{"compound": "LuKPo₂", "space_group": "P6₃/mmc, no. 194", "method": "PBEsol", "static εr": 15.5}
{"compound": "sodium bismuth titanate", "space_group": "P4mm, no. 99", "method": "LDA+U", "remark": "doubtful: it relaxed to a cell whose proportions differ from the given one's by over 8%; without LO-TO splitting", "highest optical phonon frequency at Γ [cm-1]": 813}
{"compound": "ZnHfO3", "space_group": "R-3", "method": "MACE-MPA-0 (machine-learned potential)", "compression modulus [GPa]": 153}
{"compound": "GaAlO3", "space_group": "P21/m", "method": "LDA", "theoretical Eg [eV]": 3.64, "experiment": "GaAlO3 (alloy, R-3c): band gap = 6.45 eV (film, XPS energy-loss onset)"}